Calculated properties

With RS-DDH, we obtain for a selenium-for-silver substitution (Se$_{\mathrm{Ag}}$) in AgAlO$_{2}$ (Pna2$_{1}$) (on 1 of 8 sublattice sites) a calculated largest eigenvalue gap in the neighborhood of the Fermi level of 2.356 eV, a calculated energy gap between occupied and unoccupied states of 2.356 eV, a total spin moment m$_{s}$ of the cell of 1 Bohr magnetons and a maximum site-projected spin moment of 0.393 Bohr magnetons. In experiments on undoped AgAlO2 (Pna21), the band gap is 2.95 eV (powder).
With DFT-HSE06, we obtain for a neutral arsenic vacancy (V$_{\mathrm{As}}$) (next to 4 In) in In$_{3}$GaPAs$_{3}$ (P1) (32-atom host supercell) a calculated largest eigenvalue gap in the neighborhood of the Fermi level of 0.959 eV and a calculated energy gap between occupied and unoccupied states of 0.000 eV.
With DFT-HSE06, we obtain for a bismuth-for-sulfur substitution (Bi$_{\mathrm{S}}$) (next to 3 Ti) in a sheet of ZrTi$_{2}$Sn$_{2}$S$_{10}$ (on 1 of 30 sublattice sites) a calculated largest eigenvalue gap in the neighborhood of the Fermi level of 0.584 eV and a calculated energy gap between occupied and unoccupied states of 0.000 eV.
Calculations on TlCdCl$_{3}$ (Imma) with DFT (LDA) yield a calculated largest eigenvalue gap in the neighborhood of the Fermi level of 2.070 eV and a calculated energy gap between occupied and unoccupied states of 2.070 eV.